Computed values

| Crystal | Space group | Case | measured | Functional | Result |
|---|---|---|---|---|---|
| ordered W0.5Mo0.5 | Fd-3m, No. 227 | - | - | TPSS | density of states within about 0.2 eV of the Fermi energy 0.540 states/eV per atom |
| SrRuO3 | I4/mcm | -1% uniaxial strain along [001] | unstrained SrRuO3 (Pnma): ordered moment = 1.4 μB (for Ru, neutron powder diffraction) | r2SCAN+SOC | density of states within about 0.2 eV of the Fermi energy 0.251 states/eV per atom; largest local magnetic moment (spin contribution) 1.414 μB; largest orbital moment magnitude on any atom 0.033 μB |